Computed values

Crystal	Space group	measured	Theory	Remark	Atomic volume [Å³/atom]
MnIr3	Pm-3m	-	PBEsol	-	13
PdNiCu4	P4/mmm	-	PBEsol	-	12
K2AgAuZrTe4	C222	-	BLYP	-	38
LaCoPdSb2	P4/nmm	-	r2SCAN	-	21
Cs2PbO2	P-1	-	PBEsol	-	28
SrAl2Ge2O8	P-3	-	r2SCAN+D3(BJ)-ATM	-	15
MgZn2	C2/c	MgZn2 (P63/mmc): volume = 16.23 Å³/atom (diffraction)	PBEsol	-	16
Fe6GeGa	P-6m2	-	HSE06	doubtful	13
ordered BaSe0.5Te0.5	Pmmn	-	r2SCAN	-	40
Y2Mo2Ge2C	C2/m	-	MACE-MPA-0 (machine-learned potential)	-	18
La2RuRhGe4	Pm	-	PET-OMat-S (machine-learned potential)	-	21
ZnTe	F-43m	volume = 28.08 Å³/atom (diffraction)	r2SCAN+rVV10	-	28